| compound | space group | method | remark | result | observed |
|---|---|---|---|---|---|
| Sc<sub>2</sub>BiSe (scandium bismuth selenide) | R3m, no. 160 | PET-OMAD-S (machine-learned potential) | - | elastic stiffness coefficient c<sub>44</sub> 53.90 GPa; Poisson's ratio (Voigt–Reuss–Hill average) 0.313; speed of sound (longitudinal, polycrystalline) 4.085 km/s; v<sub>t</sub> (polycrystal) 2.131 km/s; elastic Debye temperature θ<sub>D</sub> 250.8 K | - |
| InGa<sub>2</sub>Al<sub>3</sub>SbP<sub>5</sub> | R3, no. 146 | PET-OMAD-S+D3(BJ) (machine-learned potential) | - | elastic stiffness coefficient c<sub>44</sub> 30.40 GPa; maximum zone-centre vibrational frequency of the computational cell 447.4 cm⁻¹; energy relative to the composition-weighted average of InGa<sub>2</sub>Al<sub>3</sub>Sb<sub>6</sub> and InGa<sub>2</sub>Al<sub>3</sub>P<sub>6</sub> in their R3 forms 27.03 meV/atom; Poisson's ratio (Voigt–Reuss–Hill average) 0.293; H<sub>V</sub> (empirical estimate) 5.529 GPa; speed of sound (longitudinal, polycrystalline) 5.665 km/s | - |
| CoMoAs<sub>2</sub> (cobalt molybdenum arsenide) | P6<sub>3</sub>/mmc, no. 194 | MACE-MPA-0 (machine-learned potential) | - | elastic stiffness coefficient c<sub>44</sub> 126.3 GPa; Poisson's ratio (Voigt–Reuss–Hill average) 0.289; speed of sound (longitudinal, polycrystalline) 5.967 km/s; v<sub>t</sub> (polycrystal) 3.252 km/s; elastic Debye temperature θ<sub>D</sub> 437.0 K | - |
| Ta-W-Mo compound Ta<sub>2</sub>W<sub>9</sub>Mo | P-3m1, no. 164 | PET-MAD-S 1.6 (machine-learned potential) | - | elastic stiffness coefficient c<sub>44</sub> 110.4 GPa; Poisson's ratio (Voigt–Reuss–Hill average) 0.282; speed of sound (longitudinal, polycrystalline) 4.479 km/s; v<sub>t</sub> (polycrystal) 2.468 km/s; elastic Debye temperature θ<sub>D</sub> 323.6 K | - |
| Ti-Nb-Al compound TiNbAl | P6<sub>3</sub>/mmc, no. 194 | MACE-MPA-0 (machine-learned potential) | - | elastic stiffness coefficient c<sub>44</sub> 60.95 GPa; Poisson's ratio (Voigt–Reuss–Hill average) 0.304; speed of sound (longitudinal, polycrystalline) 6.887 km/s; v<sub>t</sub> (polycrystal) 3.656 km/s; elastic Debye temperature θ<sub>D</sub> 474.9 K | - |
| SiBiTe3 | P-31m | BEEF-vdW | - | elastic stiffness coefficient c<sub>44</sub> 2.53 GPa; Poisson's ratio (Voigt–Reuss–Hill average) 0.248 | - |
| CdHg<sub>3</sub>Se<sub>3</sub>Te | R3m, no. 160 | PET-OMAD-S (machine-learned potential) | - | elastic stiffness coefficient c<sub>44</sub> 11.06 GPa; Poisson's ratio (Voigt–Reuss–Hill average) 0.370; speed of sound (longitudinal, polycrystalline) 2.954 km/s; v<sub>t</sub> (polycrystal) 1.341 km/s; elastic Debye temperature θ<sub>D</sub> 144.8 K | - |
| MnTe<sub>2</sub> (manganese ditelluride) | P-3m1, no. 164 | DFT-LDA | doubtful | elastic stiffness coefficient c<sub>44</sub> 22.52 GPa; MCA energy (positive for easy-axis anisotropy) 0.221 meV/atom; magnetocrystalline anisotropy energy density (positive for an easy axis) 1.558 MJ/m³; orbital contribution to the magnetic moment of the most magnetic element 0.073 μ_B; Poisson's ratio (Voigt–Reuss–Hill average) 0.260 | - |
| Zr<sub>4</sub>NbC<sub>4</sub> (zirconium niobium carbide) | I4/m, no. 87 | PET-OMat-S (machine-learned potential) | - | elastic stiffness coefficient c<sub>44</sub> 120.6 GPa; Poisson's ratio (Voigt–Reuss–Hill average) 0.204; speed of sound (longitudinal, polycrystalline) 7.396 km/s; v<sub>t</sub> (polycrystal) 4.510 km/s; elastic Debye temperature θ<sub>D</sub> 614.5 K | - |
| NpH<sub>2</sub> (neptunium dihydride) | Fm-3m, no. 225 | DFT-LDA | not the ground state | elastic stiffness coefficient c<sub>44</sub> 24.97 GPa; highest spin magnetic moment among all atomic sites 2.820 μ_B; Poisson's ratio (Voigt–Reuss–Hill average) 0.431; speed of sound (longitudinal, polycrystalline) 2.967 km/s; v<sub>t</sub> (polycrystal) 1.033 km/s; elastic Debye temperature θ<sub>D</sub> 157.2 K | - |
| Cr4ZnC2P | P-6m2 | MACE-MPA-0 (machine-learned potential) | - | elastic stiffness coefficient c<sub>44</sub> 107.6 GPa; Poisson's ratio (Voigt–Reuss–Hill average) 0.264; speed of sound (longitudinal, polycrystalline) 6.867 km/s; v<sub>t</sub> (polycrystal) 3.887 km/s; elastic Debye temperature θ<sub>D</sub> 582.3 K | - |
| Ba-La-Au compound Ba<sub>2</sub>LaAu | P4mm, no. 99 | PET-MAD-S 1.6 (machine-learned potential) | - | elastic stiffness coefficient c<sub>44</sub> 7.38 GPa; Poisson's ratio (Voigt–Reuss–Hill average) 0.319; speed of sound (longitudinal, polycrystalline) 2.175 km/s; v<sub>t</sub> (polycrystal) 1.122 km/s; elastic Debye temperature θ<sub>D</sub> 108.3 K | - |
| Ba<sub>2</sub>IrAuGe (barium iridium gold germanide) | P4/nmm, no. 129 | PET-MAD-S 1.6 (machine-learned potential) | - | elastic stiffness coefficient c<sub>44</sub> 3.90 GPa; Poisson's ratio (Voigt–Reuss–Hill average) 0.341 | - |
| Cs2MgBr2Cl2 | I4/mmm | revPBE0 | - | elastic stiffness coefficient c<sub>44</sub> 4.22 GPa; maximum zone-centre vibrational frequency of the computational cell 232.2 cm⁻¹; energy relative to the composition-weighted average of Cs<sub>2</sub>MgCl<sub>4</sub> and Cs<sub>2</sub>MgBr<sub>4</sub> in their I4/mmm forms -9.220 meV/atom; Poisson's ratio (Voigt–Reuss–Hill average) 0.262; speed of sound (longitudinal, polycrystalline) 2.533 km/s; v<sub>t</sub> (polycrystal) 1.439 km/s | - |
| NaFeP (sodium iron phosphide) | P4/nmm, no. 129 | PET-OMat-S (machine-learned potential) | - | elastic stiffness coefficient c<sub>44</sub> 31.09 GPa; Poisson's ratio (Voigt–Reuss–Hill average) 0.211; speed of sound (longitudinal, polycrystalline) 5.243 km/s; v<sub>t</sub> (polycrystal) 3.173 km/s; elastic Debye temperature θ<sub>D</sub> 413.3 K | - |
| Zr-Ti-Zn compound Zr<sub>4</sub>TiZn | P4/mmm, no. 123 | MACE-MPA-0 (machine-learned potential) | doubtful: it relaxed to a cell whose proportions differ from the given one's by over 8% | elastic stiffness coefficient c<sub>44</sub> 59.43 GPa; Poisson's ratio (Voigt–Reuss–Hill average) 0.362; speed of sound (longitudinal, polycrystalline) 4.595 km/s; v<sub>t</sub> (polycrystal) 2.139 km/s; elastic Debye temperature θ<sub>D</sub> 260.6 K | - |
| Ca-Pd-In-Sn compound CaPd<sub>4</sub>In<sub>2</sub>Sn | R-3m, no. 166 | PET-OMat-S (machine-learned potential) | - | elastic stiffness coefficient c<sub>44</sub> 14.65 GPa; Poisson's ratio (Voigt–Reuss–Hill average) 0.383 | - |
| Ag-Cu compound Ag<sub>3</sub>Cu | P4/nmm, no. 129 | PET-OMAD-S (machine-learned potential) | - | elastic stiffness coefficient c<sub>44</sub> 62.32 GPa; Poisson's ratio (Voigt–Reuss–Hill average) 0.360; speed of sound (longitudinal, polycrystalline) 4.057 km/s; v<sub>t</sub> (polycrystal) 1.897 km/s; elastic Debye temperature θ<sub>D</sub> 256.1 K | - |
| Ge2SnN4 | R3m | DFT (PBEsol) | - | elastic stiffness coefficient c<sub>44</sub> 114.3 GPa; maximum zone-centre vibrational frequency of the computational cell 840.2 cm⁻¹; Poisson's ratio (Voigt–Reuss–Hill average) 0.246; H<sub>V</sub> (empirical estimate) 18.92 GPa; speed of sound (longitudinal, polycrystalline) 7.370 km/s; v<sub>t</sub> (polycrystal) 4.274 km/s | - |
| Rb2TeCl4I2 | I4/m | PET-MAD-S 1.6 (machine-learned potential) | - | elastic stiffness coefficient c<sub>44</sub> 4.68 GPa; maximum zone-centre vibrational frequency of the computational cell 259.1 cm⁻¹; Poisson's ratio (Voigt–Reuss–Hill average) 0.303; speed of sound (longitudinal, polycrystalline) 2.069 km/s; v<sub>t</sub> (polycrystal) 1.100 km/s; elastic Debye temperature θ<sub>D</sub> 110.6 K | - |
| HfNi6Zn | P-6m2 | hybrid DFT (HSE06) | doubtful | elastic stiffness coefficient c<sub>44</sub> 56.50 GPa; Poisson's ratio (Voigt–Reuss–Hill average) 0.354; speed of sound (longitudinal, polycrystalline) 4.806 km/s; v<sub>t</sub> (polycrystal) 2.284 km/s; elastic Debye temperature θ<sub>D</sub> 333.1 K | - |
| Pt<sub>3</sub>SeTe<sub>5</sub> | P31m, no. 157 | PET-OMAD-S (machine-learned potential) | - | elastic stiffness coefficient c<sub>44</sub> 13.29 GPa; Poisson's ratio (Voigt–Reuss–Hill average) 0.357; speed of sound (longitudinal, polycrystalline) 2.866 km/s; v<sub>t</sub> (polycrystal) 1.351 km/s; elastic Debye temperature θ<sub>D</sub> 157.4 K | - |
| MgCd<sub>3</sub>Zn<sub>2</sub>S<sub>6</sub> (magnesium cadmium zinc sulfide) | P31m, no. 157 | MACE-MPA-0+D3(BJ) (machine-learned potential) | - | elastic stiffness coefficient c<sub>44</sub> 15.24 GPa; Poisson's ratio (Voigt–Reuss–Hill average) 0.368; speed of sound (longitudinal, polycrystalline) 4.594 km/s; v<sub>t</sub> (polycrystal) 2.098 km/s; elastic Debye temperature θ<sub>D</sub> 248.5 K | - |
| chalcopyrite ZnGeP2 | I-42d | DFT-LDA | - | elastic stiffness coefficient c<sub>44</sub> 71.06 GPa; Poisson's ratio (Voigt–Reuss–Hill average) 0.241; speed of sound (longitudinal, polycrystalline) 6.131 km/s; v<sub>t</sub> (polycrystal) 3.580 km/s; elastic Debye temperature θ<sub>D</sub> 441.6 K | Debye temperature 428 K (tetragonal, single crystal) |
| YRh4Ga2Al | R-3m | MACE-MPA-0 (machine-learned potential) | - | elastic stiffness coefficient c<sub>44</sub> 54.84 GPa; Poisson's ratio (Voigt–Reuss–Hill average) 0.353; speed of sound (longitudinal, polycrystalline) 5.017 km/s; v<sub>t</sub> (polycrystal) 2.394 km/s; elastic Debye temperature θ<sub>D</sub> 322.6 K | - |
| MgCuP (magnesium copper phosphide) | P6<sub>3</sub>/mmc, no. 194 | PET-MAD-S 1.6 (machine-learned potential) | - | elastic stiffness coefficient c<sub>44</sub> 9.24 GPa; Poisson's ratio (Voigt–Reuss–Hill average) 0.374 | - |
| Fr<sub>2</sub>KI<sub>3</sub> (francium potassium iodide) | P-3m1, no. 164 | PET-MAD-S 1.6 (machine-learned potential) | - | elastic stiffness coefficient c<sub>44</sub> 7.75 GPa; Poisson's ratio (Voigt–Reuss–Hill average) 0.273; speed of sound (longitudinal, polycrystalline) 1.942 km/s; v<sub>t</sub> (polycrystal) 1.085 km/s; elastic Debye temperature θ<sub>D</sub> 94.26 K | - |
| Al<sub>2</sub>SiS | I-42d, no. 122 | hybrid DFT (HSE06) | - | elastic stiffness coefficient c<sub>44</sub> 48.34 GPa; Poisson's ratio (Voigt–Reuss–Hill average) 0.273; speed of sound (longitudinal, polycrystalline) 7.459 km/s; v<sub>t</sub> (polycrystal) 4.165 km/s; elastic Debye temperature θ<sub>D</sub> 496.0 K | - |
| Y<sub>2</sub>O<sub>3</sub> (yttrium oxide) | R-3c, no. 167 | DFT (r2SCAN) | - | elastic stiffness coefficient c<sub>44</sub> 68.29 GPa; Poisson's ratio (Voigt–Reuss–Hill average) 0.304; speed of sound (longitudinal, polycrystalline) 6.786 km/s; v<sub>t</sub> (polycrystal) 3.602 km/s; elastic Debye temperature θ<sub>D</sub> 490.8 K | Y2O3 (Ia-3): Poisson's ratio 0.3 (polycrystal, 99.99% dense, ultrasonic pulse-echo), longitudinal speed of sound 6.88 km/s (at room temperature, by a pulse-echo method, on a polycrystal); Y2O3 (cubic, Ia-3): transverse speed of sound 3.609 km/s (polycrystal, 298 K, resonance), Debye temperature 465 K (single crystal) |
| BaThSb<sub>2</sub> (barium thorium antimonide) | R-3m, no. 166 | DFT (PBEsol) | - | elastic stiffness coefficient c<sub>44</sub> 39.15 GPa; Poisson's ratio (Voigt–Reuss–Hill average) 0.269; speed of sound (longitudinal, polycrystalline) 3.467 km/s; v<sub>t</sub> (polycrystal) 1.950 km/s; elastic Debye temperature θ<sub>D</sub> 195.1 K | - |
| BaCa<sub>3</sub>Se<sub>4</sub> (barium calcium selenide) | P4/mmm, no. 123 | MACE-MPA-0 (machine-learned potential) | - | elastic stiffness coefficient c<sub>44</sub> 23.74 GPa; Poisson's ratio (Voigt–Reuss–Hill average) 0.231; speed of sound (longitudinal, polycrystalline) 4.496 km/s; v<sub>t</sub> (polycrystal) 2.659 km/s; elastic Debye temperature θ<sub>D</sub> 282.9 K | - |
| Sr-Pd-Sn compound SrPdSn | P-62m, no. 189 | PET-OMAD-S (machine-learned potential) | - | elastic stiffness coefficient c<sub>44</sub> 38.26 GPa; maximum zone-centre vibrational frequency of the computational cell 163.2 cm⁻¹; Poisson's ratio (Voigt–Reuss–Hill average) 0.304; speed of sound (longitudinal, polycrystalline) 3.749 km/s; v<sub>t</sub> (polycrystal) 1.988 km/s; elastic Debye temperature θ<sub>D</sub> 230.4 K | - |